Computed values

marcasite-type OsP2 [Pnnm] / r2SCANh / computed VBM–CBM gap: 1.41 eV [experiment: band gap = 1.13 eV (powder, 298 K, diffuse reflectance)]
GdAg2 [I4/mmm] / PET-OMat (a learned potential that was trained on PBE), at its own relaxed structure and not DFT's / average volume per atom: 22.3 Å^3/atom [experiment: volume = 21.84 Å³/atom (diffraction)]
Zn3As2 [P4_2/nmc] / r2SCAN+rVV10 / ΔH_f: -0.20 eV per atom [experiment: formation enthalpy = -136 kJ/mol]
Ta5Ge3 [I4/mcm] / r2SCAN, corrected for spin-orbit coupling / ΔH_f: -0.43 eV per atom
HfGeO4 [I4_1/a] / DFT-LDA / ΔH_f: -2.96 eV per atom
FeOCl [Pmmn] / DFT (PBE) (remark: in its own antiferromagnetic order) / magnetic moment: 0.00 μ_B/atom
cubic spinel Ge3N4, r2SCAN-optimized structure / HSE06 hybrid DFT / computed VBM–CBM gap: 3.44 eV
LaCoGe3 [I4mm] / rVV10 / spin moment of cobalt: 0.00 μB
double perovskite La2MgTiO6 / r2SCAN+D3 / unit-cell parameter a: 5.542 Å / unit cell dimension b: 5.561 Å / c lattice constant: 9.591 Å / angle between the a and c axes: 125.22 degrees [experiment: a = 5.564 Å (powder XRD, on the paper's own axes)]
zircon-type YVO4 / r2SCANh (remark: of the electrons alone, at long wavelengths) / optical refractive index: 1.95 / optical anisotropy Δn: 0.177 [experiment: refractive index = 1.97 (at 800 nm), size of the birefringence = 0.2225 (single crystal, at 633 nm, 298 K)]
BiMn2O5 [Pbam] / HSEsol / incompressibility: 159 GPa [experiment: bulk modulus = 138 GPa (synchrotron powder XRD in diamond anvil cell)]
Rb2TeI6 [Fm-3m], lattice parameters and atomic positions from r2SCAN+rVV10 / G0W0 and the Bethe-Salpeter equation, for the lowest exciton, which may be dark or indirect (remark: estimated for the indirect exciton, with the direct one at 2.44 eV) / computed optical gap E_opt: 1.90 eV [experiment: Rb2TeI6 (P4/mnc): optical gap = 1.46 eV (300 K, diffuse reflectance)]
K4Nb2S11 [Pca21], on the r2SCAN+rVV10 structure / LC-ωPBE / computed VBM–CBM gap: 7.22 eV
K2PdSe10 [Pbam] / HSE06 hybrid DFT / unit-cell parameter a: 8.611 Å / unit cell dimension b: 16.894 Å / c lattice constant: 11.210 Å
yttrium iron garnet (Y3Fe5O12) / HSEsol / computed VBM–CBM gap: 3.07 eV [experiment: band gap = 2.8 eV]
monoclinic WO3 [P2_1/c] / PBE0 / ΔH_f: -2.13 eV per atom [experiment: formation enthalpy = -842.9 kJ/mol]
beta-Ga2Se3, r2SCAN-optimized structure / HLE17 / computed direct gap E_g^dir: 1.55 eV [experiment: band gap = 1.98 eV (β, 300 K, electrical)]
Cs2Sb [Pnma] / B3LYP / computed VBM–CBM gap: 0.91 eV
pyrophanite (MnTiO3) [R-3] / r2SCAN meta-GGA (remark: without LO-TO splitting) / ω_max(Γ): 667 cm^-1 [experiment: highest zone-centre phonon = 684 cm⁻¹ (ilmenite, ceramic, 300 K, Raman spectroscopy)]
PbSiO3 [P2/c] / r2SCAN+rVV10 / average volume per atom: 14.6 Å^3/atom [experiment: volume = 14.93 Å³/atom (diffraction)]
hexagonal MnAs / BEEF-vdW / average volume per atom: 17.1 Å^3/atom [experiment: MnAs (Pnma): volume = 16.73 Å³/atom (diffraction)]
NaCl-type YbTe / revTPSS (remark: the same as its TO mode, since it is a metal in this method) / LO phonon frequency at Γ: 128 cm^-1 [experiment: zone-centre LO phonon = 145 cm⁻¹ (IR)]
SrCd2Sb2 [P-3m1] / r2SCANh / computed direct gap E_g^dir: 0.78 eV
RbBi2 [Fd-3m] / HSE06+D3 / ΔH_f: -0.35 eV per atom